[DFT-r2SCAN] tetragonal Mo2Nb3Ta2 (I4mm, no. 107): density = 11.48 g/cm³, energy above competing phases = 12 meV/atom, cohesive energy = 6.74 eV/atom, states at Fermi level = 1.04 per eV per atom
[DFT-r2SCAN] W5Si3N (P63/mcm): shear modulus = 105 GPa, Young's modulus = 279 GPa
[DFT-HSE06] tetragonal CdCu2SiS4 (I-42m, no. 121): calculated least direct gap = 2.33 eV [experiment: CdCu2SiS4 (orthorhombic, Pmn21): band gap 2.45 eV]
[derived from displacements and Berry phases for the dielectric response (r²SCAN+U)] NaCo2(SeO4)2(OH)·H2O (Cm): mean frequency of the polar vibrations = 166 cm⁻¹
[DFT-r2SCAN] BaCu2Sb2 (P4/nmm), (110) surface: surface energy = 0.62 J/m²
[AMSET (on r²SCAN's bands)] monoclinic ZrCu2Ba2S5 (C2/m, no. 12): mobility of electrons in the photodiode = 18.9 cm²/(V s), mobility of holes in the photodiode = 15.6 cm²/(V s)
[DFT-r2SCAN] trigonal Pt2HgS3 (P-3m1, no. 164): free path beyond which half of the heat is carried at 300 K by the Boltzmann equation in r2SCAN = 35.1 nm, share of the heat-carrying phonons' scattering that is by four-phonon collisions at 300 K by the Boltzmann equation in r2SCAN = 7.7 %, rise in the lattice thermal conductivity in r2SCAN at 300 K with one isotope of each element = 0.9 %
[r²SCANh] tetragonal CdMgSe2 (P-4m2, no. 115): calculated band gap = 2.59 eV
[rev-vdW-DF2] 3R-CaSi2 (R-3m): volume = 22.2 Å³ per atom [experiment: CaSi2 (P-3m1): volume 22.25 Å³/atom (diffraction)]
[DFT-r2SCAN] AlSiSe3 (R-3): volume = 23.7 Å³ per atom
[DFT-r2SCAN] hexagonal AlZnGd3S7 (P63, no. 173), (10-10) facet: ionization potential = 5.96 eV
[r²SCAN, with independent particles] tetradymite-type Hf2PTe2: film's extinction coefficient k at 365 nm = 2.10, film's refractive index n at 365 nm = 3.37
[DFT-r2SCAN] Ag2GaBS4 (I-4): net moment = 0.00 μB per atom
[DFT-r2SCAN] KAsO3 (P212121): energy of formation = -1.66 eV per atom
[G₀W₀@r²SCAN] cubic Mo3Ta (Pm-3n, no. 223): lifetime of electrons at 2 eV by G0W0 = 10.0 fs, inelastic mean free path of electrons at 2 eV by G0W0 = 3.2 nm, inelastic mean free path of electrons at 5 eV by G0W0 = 0.7 nm, lifetime of holes at 2 eV by G0W0 = 6.5 fs, inelastic mean free path of holes at 2 eV by G0W0 = 1.5 nm
[DFT-r2SCAN] Sr2AlNbO6 (Fm-3m), no spin: calculated least direct gap = 3.50 eV
[r²SCAN+rVV10, with independent particles] cubic BiAgMg (F-43m, no. 216): film's extinction coefficient k at 193 nm = 1.76, film's refractive index n at 193 nm = 0.70, thickness for an optical density of 3 at 193 nm = 66 nm
[DFT-HSE06] monoclinic dithallium tritelluride (C2/c, no. 15): net moment = 0.00 μB per atom
[DFT-r2SCAN] monoclinic cadmium tetraphosphide (P21/c, no. 14): electronic permittivity by r2SCAN = 11.28
[DFT-PBEsol] hexagonal GaPtMn (P63/mmc, no. 194): mean spin polarisation of a current that phonons alone scatter = 47 %, largest spin polarisation along any direction of a current that phonons alone scatter = 69 %, size of the mean spin polarisation of a current that phonons alone scatter = 47 %, phonon-limited resistivity at 300 K along the best direction = 12.56 μΩ cm
[DFT-r2SCAN] tetragonal ZnSc2Ge2 (P4/mbm, no. 127): net moment = 0.00 μB per atom
[r²SCAN+rVV10] tetragonal ZnCo2Zr2 (P4/mbm, no. 127): volume = 16.0 Å³ per atom
[DFT-r2SCAN] tetragonal Cu2SrSb2 (P4/nmm, no. 129): width of the hyperbolic range of photon energy = 0.54 eV, chroma C* = 11, lightness L* = 68.9, redness a* = -3, yellowness b* = -10, least plasma energy over polarisations = 2.50 eV
[r²SCAN+U] orthorhombic WScO4 (Cmmm, no. 65): net moment = 0.00 μB per atom